crystal & symmetry & system & functional & remark & formation energy [eV per atom] & experiment \\
\hline
YbSe2 & P4/nmm & - & r²SCAN & - & -1.6 & - \\
Sr₆RhPd & Amm2, orthorhombic & - & r2SCAN+rVV10 & - & -0.2 & - \\
LaCuₓGa₁₋ₓO₃ (x = 0.5) & R-3c, rhombohedral & statistically disordered mixed crystal & r²SCAN & The cell didn't keep the structure that is given, since the atoms of one kind of site moved 0.19 Å together, so its values are those of a distorted form & -2.6 & - \\
Ga₂V₃O₈ & Cmce, orthorhombic & - & r²SCAN & - & -2.4 & - \\
Cu₂Cd₀.₄Zn₀.₆GeTe₄ & I-42m, tetragonal & statistically disordered mixed crystal & r2SCAN+rVV10 & - & -0.2 & - \\
Ta₅Si₀.₇₅Ge₂.₂₅ & I4/mcm, tetragonal & statistically disordered mixed crystal & r²SCAN & - & -0.5 & - \\
PbSb2O6-type CaSb₂O₆ & P-31m, trigonal & - & r²SCAN & - & -2.1 & - \\
Cd₄TeSe₃ & R3m, rhombohedral & - & r2SCAN+rVV10 & - & -0.7 & - \\
Ca4RuO6 & R-3c & - & r²SCAN & - & -2.7 & - \\
In₂Se₂.₇₇₈O₀.₂₂₂ & P6₁, hexagonal & statistically disordered mixed crystal & r2SCAN+rVV10 & - & -0.7 & - \\
ThPd2Ge2 & I4/mmm & - & r²SCAN & - & -0.8 & - \\
SrSi₇P₁₀ & P1, triclinic & - & r²SCAN & - & -0.3 & - \\
ZrₓTa₁₋ₓC (x = 0.733) & Fm-3m, cubic & statistically disordered mixed crystal & r²SCAN & - & -0.9 & - \\
HfTiO₄ & P-1, triclinic & - & r²SCAN & - & -3.5 & HfTiO4 (orthorhombic alpha-PbO2 type, disordered, Pbcn): formation enthalpy = -3.513 eV/atom (powder, 298 K, oxide-melt solution calorimetry with tabulated oxide enthalpies) \\
SnS0.1Se0.9 & Pnma & random alloy & r2SCAN+rVV10 & - & -0.5 & - \\
Ca(H₂SO₄)₂(HSO₄)₂ & P-1, triclinic & - & r2SCAN+rVV10 & - & -1.5 & - \\
rock-salt YSe & Fm-3m, cubic & - & r²SCAN & - & -2.0 & - \\
Mg₂Mn(PO₄)₂ & P2₁/c, monoclinic & - & r2SCAN+U & - & -2.8 & - \\
LuₓBi₁₋ₓVO₄ (x = 0.65) & I4₁/a, tetragonal & statistically disordered mixed crystal & r²SCAN & - & -2.8 & - \\
C12H18Al2Cl6S2 & C2/c & - & r2SCAN+rVV10 & - & -0.5 & - \\
PdPoBr₂ & P2₁/m, monoclinic & - & r2SCAN+rVV10 & - & -0.5 & - \\
Gd0.75Er0.25PdSi & Pmmn & random alloy & r²SCAN & - & -1.0 & - \\
Zr₂NiPAs & P6₃/mmc, hexagonal & statistically disordered mixed crystal & r²SCAN & - & -1.3 & - \\
Y3ZrO6 & R-3 & - & r²SCAN & - & -3.7 & - \\